Task: estimate the r2SCANh+SOC result for Ag3NbS3Se in R3m (constrained to the Ag3VS3Se lattice).
Answer: calculated smallest direct gap 2.741 eV

Q: What does PBEsol give for NaMgBi in F-43m (remark: doubtful: the gap is so narrow that the bands may be crossed or inverted)?
A: The calculated smallest direct gap is 0.022 eV.

Q: What does DSH give for ZnSe in R3m?
A: The calculated smallest direct gap is 2.936 eV.
Measurements on ZnSe (F-43m) find a band gap of 2.8 eV (0 K).

Task: estimate the PBEsol result for Ga4AlAs5 in R3m (constrained to the Ga4AlP5 lattice).
Answer: calculated smallest direct gap 1.375 eV
In experiments on Al0.2Ga0.8As (alloy, F-43m), the band gap is 1.7 eV (film, host layers of quantum well solar cell).

Q: What does HSE06 give for moganite (SiO2) (+1.5% (010) biaxial strain)?
A: The calculated smallest direct gap is 7.851 eV.
When unstrained SiO2 (P42/mnm) is measured, the optical gap is 8.75 eV (single crystal, 290 K, optical absorption threshold).

Q: What does DD-PBE0 give for ZnAl4P4S in R3m?
A: The calculated smallest direct gap is 3.171 eV.

Q: What does HISS give for Cu4Mg2SiGeS8 in Pm?
A: The calculated smallest direct gap is 3.170 eV and the hole mass (harmonic mean over directions) is 0.755 m_e.

Q: What does HSE06 give for CsRbH2Br4 in I422 (constrained to the CsRbH2Cl4 lattice)?
A: The calculated smallest direct gap is 5.815 eV.

Q: What does rMS-RPBEl give for SrW2O6 in C2/m (-1.5% (001) biaxial strain)?
A: The calculated smallest direct gap is 1.475 eV.

Q: What does DD-r2SCANH give for α-As2Te3 in C2/m (+2% biaxial strain in the (001) plane, other dimensions held)?
A: The calculated smallest direct gap is 0.660 eV.
Experiment gives unstrained As2Te3 (monoclinic, C2/m) a band gap of 1.0 eV (0 K).

Task: estimate the r2SCAN+D4 result for InGaO3 in Cmc21 (uniaxial [100] strain of +1.5%, laterally clamped).
Answer: calculated smallest direct gap 2.240 eV
In experiments on unstrained InGaO3 (β-Ga2O3 type, C2/m), the band gap is 3.3 eV (approximate).

Task: estimate the PBEsol result for RbNaCdSnCl6 in R3.
Answer: calculated smallest direct gap 2.716 eV